{"compound": "Cd2MgTe3", "space_group": "I-4m2", "method": "MACE-MPA-0 (machine-learned potential)", "atomic volume [Å³/atom]": 36.1}
{"compound": "Ni2HfSrSb2", "space_group": "R3m", "method": "DFT (PBE)", "theoretical bandgap energy [eV]": 0.00}
{"compound": "Ni2YSi2", "space_group": "I4/mmm", "method": "PBE+rVV10L", "average DOS within approximately ±0.2 eV of the Fermi level [states/eV per atom]": 0.610}
{"compound": "AsB3O6", "space_group": "C2", "system": "+3% strain applied along the [001] axis", "method": "DFT (PBEsol)", "average electron effective mass [m₀]": 1.46}
{"compound": "GeSi7C8", "space_group": "Pm", "method": "DFT (PBE)", "remark": "doubtful", "average electron effective mass [m₀]": 0.36}
{"compound": "brownmillerite-type In2Sr2O5", "system": "-0.8% strain applied along the [100] axis", "experiment": "unstrained In2Sr2O5 (Ima2): volume 15.46 Å³/atom (diffraction)", "method": "DFT (PBE)", "atomic volume [Å³/atom]": 16.4}
{"compound": "YLaO3", "space_group": "P3m1", "method": "r2SCAN meta-GGA", "atomic volume [Å³/atom]": 15.0}
{"compound": "19H-SiC", "space_group": "P3m1", "system": "ε_biax = -1.2% in the (0001) plane", "experiment": "unstrained SiC (19H, P3m1): a = 3.08, c = 47.85 Å; unstrained SiC (6H, P63mc): density 3.21 g/cm³ (calculated from cell, X-ray)", "method": "DFT (PBE)", "unit-cell parameter a [Å]": 3.057, "c lattice constant [Å]": 48.21, "density ρ [g/cm^3]": 3.242, "average nearest-neighbor distance [Å]": 1.877, "shortest Si–neighbor distance in the first coordination shell [Å]": 1.876, "maximum first-shell Si–neighbour separation r_max [Å]": 1.901}
{"compound": "C15 Fe2Lu", "system": "without spin polarization", "method": "DFT (PBEsol)", "average DOS within approximately ±0.2 eV of the Fermi level [states/eV per atom]": 2.131}
{"compound": "Ag3Mg", "space_group": "I4/mmm", "experiment": "Ag3Mg (Pm-3m): volume 17.34 Å³/atom (diffraction)", "method": "PW91", "atomic volume [Å³/atom]": 17.9}
{"compound": "TaKO3", "space_group": "Pm-3m", "system": "ε_biax = +1.6% in the (111) plane", "experiment": "unstrained TaKO3 (perovskite, Pm-3m): electron mass 0.8 m_e (density-of-states, Seebeck coefficient)", "method": "DFT (PBEsol)", "remark": "doubtful: the result may have an error that comes from the set-up or the analysis", "average electron effective mass [m₀]": 0.40}
{"compound": "ZnHgS2", "space_group": "P3m1", "system": "ε_biax = -1% in the (0001) plane", "method": "DFT-LDA", "strain energy [meV per atom]": 1.632, "average of the two in-plane principal stresses (tension taken as positive) [GPa]": -1.126}
{"compound": "Pb3Cd5Te8", "space_group": "Cm", "method": "PBEsol+D3(BJ)", "remark": "doubtful: it includes the strain energy of another functional's geometry", "ΔE_f [eV atom⁻¹]": -0.15}
{"compound": "H4NF", "space_group": "P63mc", "method": "DFT (PBE)", "low-frequency dielectric constant": 4.2}
{"compound": "Zn2CuO3", "space_group": "P3m1", "method": "MACE-MPA-0 (machine-learned potential)", "VRH shear modulus G [GPa]": 28.64, "Young's modulus (Voigt–Reuss–Hill average) [GPa]": 79.74, "elastic stiffness constant C11 [GPa]": 182.1, "elastic stiffness constant C12 [GPa]": 106.6, "elastic stiffness constant C13 [GPa]": 85.63, "elastic stiffness constant C33 [GPa]": 188.7}
{"compound": "InSc4N5", "space_group": "Immm", "method": "DFT (PBEsol)", "average electron effective mass [m₀]": 0.29}
{"compound": "CrB-type NiB", "experiment": "a = 2.925, b = 7.396, c = 2.966 Å (diffraction, on the paper's own axes), density 7.13 g/cm³ (CrB type)", "method": "DFT (PBEsol)", "unit-cell parameter a [Å]": 2.890, "cell parameter along the b axis [Å]": 7.310, "c lattice constant [Å]": 2.971, "density ρ [g/cm^3]": 7.356, "average nearest-neighbor distance [Å]": 1.936}
{"compound": "CdZnO2", "space_group": "P3m1", "system": "-2% biaxial strain in the (0001) plane", "method": "PET-OMat-S (machine-learned potential)", "remark": "without LO-TO splitting", "highest optical phonon frequency at Γ [1/cm]": 527}
{"compound": "Ti2LaNaO6", "space_group": "Fm-3m", "method": "MACE-MPA-0 (machine-learned potential)", "ΔE_f [eV atom⁻¹]": -3.16}
{"compound": "Ca2Cd6SiGe", "space_group": "P4mm", "system": "-1.6% uniaxial strain along [001]", "method": "DFT (PBEsol)", "tension-positive uniaxial stress [GPa]": -1.190}
{"compound": "Pd3Pt3La2", "space_group": "P-4m2", "system": "ε_biax = -2% in the (100) plane", "method": "PET-OMAD-S (machine-learned potential)", "strain energy [meV per atom]": 12.90, "average of the two in-plane principal stresses (tension taken as positive) [GPa]": -6.050}
{"compound": "Pt7Li", "space_group": "Fm-3m", "system": "-0.8% strain applied along the [110] axis", "experiment": "unstrained Pt7Li (Fm-3m): volume 14.41 Å³/atom (diffraction)", "method": "DFT (PBE)", "atomic volume [Å³/atom]": 15.1}
{"compound": "HgPb2SeTe2", "space_group": "P-3m1", "method": "DFT (PBE)", "remark": "without LO-TO splitting", "highest optical phonon frequency at Γ [1/cm]": 120}
{"compound": "orthorhombic SnAg3", "system": "+2.4% equibiaxial strain in (001), other strain components zero", "method": "MACE-MPA-0 (machine-learned potential)", "strain energy [meV per atom]": 8.811, "average of the two in-plane principal stresses (tension taken as positive) [GPa]": 2.864}
{"compound": "Sn3GeSi2N8", "space_group": "Pm", "system": "ε_biax = -1.5% in the (001) plane", "method": "DFT (PBE)", "strain energy [meV per atom]": 4.787, "average of the two in-plane principal stresses (tension taken as positive) [GPa]": -3.575}
{"compound": "NbTi2HfSi8", "space_group": "Amm2", "system": "+4.5% equibiaxial strain in (001), other strain components zero", "method": "r2SCAN+rVV10", "theoretical bandgap energy [eV]": 0.00}
{"compound": "NiTi2", "space_group": "Fm-3m", "method": "DFT (PBE)", "remark": "doubtful", "average Fermi velocity [10⁵ m/s]": 1.959}
{"compound": "Ru3MoV2Si3", "space_group": "Amm2", "method": "BLYP", "average DOS within approximately ±0.2 eV of the Fermi level [states/eV per atom]": 1.144}
{"compound": "WTaSi4", "space_group": "Cmmm", "method": "DFT (PBEsol)", "average DOS within approximately ±0.2 eV of the Fermi level [states/eV per atom]": 0.237}
{"compound": "Cu3TaSe4", "space_group": "P-43m", "method": "DFT (PBE)", "remark": "without LO-TO splitting", "highest optical phonon frequency at Γ [1/cm]": 270}
{"compound": "hcp Ru", "space_group": "P63/mmc", "system": "at 4 GPa", "experiment": "Ru (P63/mmc) at ambient pressure: shear modulus 168.6 GPa, C12 188 GPa, C33 640.5 GPa; Ru (cph, P63/mmc) at ambient pressure: Young's modulus 417 GPa; Ru (hcp, P63/mmc) at ambient pressure: C11 562.6 GPa, C13 168.2 GPa", "method": "EAM (force field)", "VRH shear modulus G [GPa]": 184.0, "Young's modulus (Voigt–Reuss–Hill average) [GPa]": 512.6, "elastic stiffness constant C11 [GPa]": 1002, "elastic stiffness constant C12 [GPa]": 666.0, "elastic stiffness constant C13 [GPa]": 681.7, "elastic stiffness constant C33 [GPa]": 1142}
{"compound": "MgScAgTl", "space_group": "F-43m", "method": "DFT (PBE)", "ΔE_f [eV atom⁻¹]": -0.25}